Within LDA, Pt3IrSi2 in P-4m2 (remark: doubtful: it includes the strain energy of another functional's geometry) is found to have a ΔEf of -0.7 eV per atom.
In2Ga2BAs5 in I-4m2 (+1.5% uniaxial strain along [110]) was studied in HISS, where its calculated direct gap Eg,dir equals 0.910 eV, its elastic strain energy equals 1.413 meV atom⁻¹ and its axial stress under uniaxial loading (tensile positive) equals 1.357 GPa.
Within GGA-PBEsol, AuIn3As2Te2 in P-4m2 (on the lattice of AgIn3As2Te2) is found to have a lowest optical-branch frequency at the BZ center (negative for an imaginary mode) of 19.92 cm^-1.
Within optB88-vdW+U, vanadium(IV) telluride (VTe2) in P-6m2, No. 187 (+2% biaxial strain in the (0001) plane) is found to have a calculated energy band gap of 0.0 eV.
Within PET-OMat-S (machine-learned potential), Ir6FeNb in P-6m2, No. 187 (remark: not the ground state) is found to have an average volume per atom of 15 Å³/atom.
SnCdK2S4 in I-4, No. 82 was studied in optB88-vdW, where its average volume per atom equals 29 Å³/atom.
Ba2SbCl in R-3m, No. 166 was studied in rSCAN, where its hole conductivity effective mass (directional harmonic mean) equals 0.711 mₑ.
When AlNb2C (211 MAX phase, P63/mmc) is measured, the resistivity is 39 μΩ cm (300 K). When AlNb2C (P63/mmc) is measured, the resistivity is 29 μΩ cm (300 K). AlNb2C in R3m, No. 160 was studied in GGA-PBEsol, where its phonon-limited basal-plane resistivity at 300 K equals 11.69 μΩ·cm, its e-ph resistivity at 300 K (I ∥ c) equals 65.41 μΩ·cm, its λe-ph equals 0.369 and its electron mean free path (EMFP) at 300 K equals 8.757 nm.